Calculated properties

Formula; Symmetry; Case; Theory; Result; measured
HfZrTi2O8; Imm2, orthorhombic; Ta-for-Ti substitution (site 1 of 2), 1 in 6; r2SCAN+rVV10; "net μ_spin per cell 1 μ_B; maximum local spin moment 0.279 μ_B"; -
TiNbO4 (100); I-4m2, tetragonal; 7.8 Å film; PBE; E_vac − E_F 3.8 eV; -
SnGeBi4Te8; P-1, triclinic; -; rVV10; volume 35 Å3/atom; -
SnSSe (110); I4_1md, tetragonal; 10.6 Å film; HSE06; calculated band-gap energy 1.3 eV; SnSSe (alloy, P-3m1): band gap = 1.59 eV (nanostructure, diffuse reflectance)